First-principles data

When NiHoGe3 (Cmmm) is calculated with DFT-r2SCAN, the V/N is 18 Å³/atom. When Sn3NiCa3 (C2/m) is calculated with r2SCAN+rVV10, the V/N is 26 Å³/atom. As measured, HgAl2S4 (I-4) has a volume of 22.07 Å³/atom (diffraction). We ran r2SCAN+rVV10 on HgAl2S4 (I-4) and found that its V/N is 22 Å³/atom. When Pd2Y5 (C2/c) is calculated with DFT-r2SCAN, the V/N is 28 Å³/atom. We ran r2SCAN+U on Li3CrO4 (Pmn21) and found that its V/N is 10 Å³/atom. In experiments on ScPO4 (I41/amd), the volume is 10.50 Å³/atom (diffraction). When zircon-type ScPO4 (I41/amd) is calculated with DFT-r2SCAN, the V/N is 10 Å³/atom. When Rh2Y3Si3 (Cmcm) is calculated with DFT-r2SCAN, the V/N is 19 Å³/atom. We ran DFT-r2SCAN on TaNbB2 (Amm2) and found that its V/N is 11 Å³/atom. When CdBe3S4 (R3m) is calculated with DFT-r2SCAN, the V/N is 17 Å³/atom. When InBiTe (P-3m1) is calculated with DFT-HSE06, the V/N is 38 Å³/atom. We ran DFT-r2SCAN on W2C (P-31m) and found that its V/N is 12 Å³/atom. We ran DFT-r2SCAN on BiCsO2 (C2/c) and found that its V/N is 25 Å³/atom. When o-Fe3B is calculated with DFT-r2SCAN, the V/N is 10 Å³/atom. We ran r2SCAN+rVV10 on In2CuAsTe2 (Cc) and found that its V/N is 29 Å³/atom. We ran DFT-r2SCAN on 211 MAX phase AlNb2C and found that its V/N is 15 Å³/atom. When Cu2SiS3 (Cmc21) is calculated with DFT-HSE06, the V/N is 18 Å³/atom. We ran r2SCAN+U on Fe5(PO4)4 (P-1) and found that its V/N is 12 Å³/atom. We ran r2SCAN+rVV10 on SrPt3O6 (Cmmm) and found that its V/N is 12 Å³/atom. In the lab, Al6C3N2 (R-3m) shows a volume of 11.08 Å³/atom (diffraction). We ran DFT-r2SCAN on Al6C3N2 (R-3m) and found that its V/N is 11 Å³/atom. We ran DFT-r2SCAN on InLa2Te (R-3m) and found that its V/N is 35 Å³/atom. When MgLi2GeTe4 (I-4) is calculated with r2SCAN+rVV10, the V/N is 31 Å³/atom. We ran DFT-r2SCAN on ordered Ba0.2Sr0.8O (C2/m) and found that its V/N is 18 Å³/atom. We ran r2SCAN+rVV10 on Pd2BiTe3 (P3m1) and found that its V/N is 25 Å³/atom. We ran r2SCAN+U on FeMg30GeO32 (P4/mmm) and found that its V/N is 9 Å³/atom. When ordered ZnTe0.8S0.2 (Imm2) is calculated with DFT-r2SCAN, the V/N is 27 Å³/atom. Experiment gives Cr2MnS4 (Fd-3m) a volume of 18.45 Å³/atom (diffraction). We ran DFT-r2SCAN on thiospinel Cr2MnS4 and found that its V/N is 18 Å³/atom. When zinc-blende GaSb (F-43m) is calculated with HSEsol, the V/N is 28 Å³/atom. We ran DFT-HSE06 on LaLiSe2 (R-3m) and found that its V/N is 26 Å³/atom. When Ti3Tc (Immm) is calculated with DFT-r2SCAN, the V/N is 16 Å³/atom. We ran r2SCANh on InCu2Se3 (Cc) and found that its V/N is 23 Å³/atom. When BSe (R-3m) is calculated with r2SCAN+rVV10, the V/N is 16 Å³/atom. We ran DFT-r2SCAN on SiSe (C2/m) and found that its V/N is 28 Å³/atom.